Computed values

BiLaO2Se in I4mm, on the lattice of LaBiO2Te
functional: r2SCAN meta-GGA
lowest optical phonon at the zone centre (negative if imaginary): 42.75 cm⁻¹

VPt in P4/mmm, -1% biaxial strain in the (001) plane
functional: DFT (PBEsol)
remark: without LO-TO splitting
top optical phonon: 233 cm⁻¹

GaCuMg4 in I422, -3% biaxial strain in the (100) plane
functional: HSE03
density of states within about 0.2 eV of the Fermi level: 0.351 states/eV per atom
mean in-plane stress, positive in tension: -0.923 GPa

In2Pd in R-3m
functional: PET-MAD-S 1.6 (machine-learned potential)
lowest optical phonon at the zone centre (negative if imaginary): 71.67 cm⁻¹

TiNb2Mo in Fm-3m
functional: OFR2
theoretical band gap: 0.00 eV

Sn2CaK2S4 in C2/m, +3.6% biaxial strain in the (100) plane
functional: r2SCAN0+SOC
theoretical band gap: 2.31 eV

AlInPSb in Pmm2, -3% biaxial strain in the (001) plane
functional: DFT-LDA
remark: doubtful: the gap is so narrow that the bands may be crossed or inverted
theoretical band gap: 0.07 eV

Ga2Au2HfBa in P-6m2
functional: LDA+SOC
density of states within about 0.2 eV of the Fermi level: 0.512 states/eV per atom

Ga3InMg2O8 in R-3m
functional: PET-OMAD-S (machine-learned potential)
bulk modulus: 160 GPa

MgLaCu2 in Fm-3m
functional: DFT (PBEsol)
density of states within about 0.2 eV of the Fermi level: 0.805 states/eV per atom
mean Fermi velocity: 4.074 10⁵ m/s

Pd2CuAl3 in P-3m1
functional: r2SCAN meta-GGA
resistivity times mean free path, ρλ (along c): 15.57 10⁻¹⁶ Ω m²

AgH4MoNSe4 in I-4
functional: r2SCAN+D3(BJ)
volume: 17.9 Å³ per atom

ZrLiKF6 in P312
functional: DFT-LDA
mean electronic relative permittivity: 2.040
long-wavelength refractive index (mean over directions): 1.428
birefringence (extraordinary less ordinary index): -0.034
lowest optical phonon at the zone centre (negative if imaginary): 84.56 cm⁻¹

FeSi2 in P42/mnm
functional: HSE06 hybrid DFT
theoretical band gap: 1.05 eV
measured: FeSi2 (β, Cmce): band gap = 0.87 eV (pseudo-direct, approximate)

B2AsP in Cm
functional: DFT (PBEsol)
bulk modulus: 155 GPa

In5NP4 in R3m, -1.5% uniaxial strain along [0001]
functional: r2SCAN meta-GGA
theoretical band gap: 0.00 eV

MgPb2I6 in P-31m
functional: rVV10
volume: 40.6 Å³ per atom

NbLi3S4 in P-43m
functional: PET-OMat-S+D3(BJ) (machine-learned potential)
volume: 25.5 Å³ per atom

InSrGe in C2/m
functional: DFT (PBEsol)
longitudinal speed of sound in a polycrystal: 3.604 km/s
transverse speed of sound in a polycrystal: 2.021 km/s
elastic Debye temperature: 225.7 K

Mg3PdAl3Ge2 in P-62m
functional: revTPSS
theoretical band gap: 0.00 eV

Zn3BeS4 in R3m
functional: r2SCAN meta-GGA
density: 3.785 g/cm³
mean distance to the nearest neighbour: 2.245 Å
lattice constant a: 3.722 Å
lattice constant c: 36.59 Å
shortest distance from Zn to another atom: 2.306 Å

MnP-type NiSi in Pnma
functional: LAK
theoretical band gap: 0.00 eV
measured: band gap = 0 eV (a metal, no gap)

AlScY4N6 in C2/m
functional: r2SCAN meta-GGA
remark: doubtful: the cell and its end members may not have kept one structure
energy of mixing from Y2ScN3 and Y2AlN3 in the Immm structure: 17.18 meV/atom

Pb4SeS2Te in C2/m
functional: DFT-LDA
shear modulus (Hill average): 33.78 GPa
Young's modulus (Hill average): 85.03 GPa
highest zone-centre vibration of the computed cell: 189.3 cm⁻¹
Poisson's ratio (Hill average): 0.259
longitudinal speed of sound in a polycrystal: 3.496 km/s
transverse speed of sound in a polycrystal: 1.995 km/s